NiAs-type SnCu (P63/mmc), +2.4% biaxial strain in the (0001) plane
functional: r2SCAN meta-GGA
density of states within about 0.2 eV of the Fermi level: 0.305 states/eV per atom
mean Fermi velocity: 11.67 10⁵ m/s
Drude plasma energy (mean over directions): 8.213 eV
Drude plasma energy (in the basal plane): 8.499 eV
Drude plasma energy (along c): 7.611 eV
resistivity times mean free path, ρλ (mean over directions): 9.207 10⁻¹⁶ Ω m²

anatase (TiO2)
functional: PET-OMAD-S (machine-learned potential)
lowest optical phonon at the zone centre (negative if imaginary): 124.6 cm⁻¹
mean lattice thermal conductivity at 300 K: 8.681 W/(m K)
lattice thermal conductivity across the c axis at 300 K: 10.38 W/(m K)
lattice thermal conductivity along the c axis at 300 K: 5.275 W/(m K)
mean lattice thermal conductivity at 300 K with a single isotope of each element: 8.704 W/(m K)
expt.: TiO2 (I41/amd): thermal conductivity 13.9 W/(m K) (film, 345 nm, in the basal plane, 295 K, beam-offset time-domain thermoreflectance), thermal conductivity 4.3 W/(m K) (film, 345 nm, along c, 295 K, time-domain thermoreflectance); TiO2 (anatase, I41/amd): thermal conductivity 5.7 W/(m K) (300 nm polycrystalline sputtered film, through-thickness, electrical conductivity below 3 S/m, pulsed light heating thermoreflectance)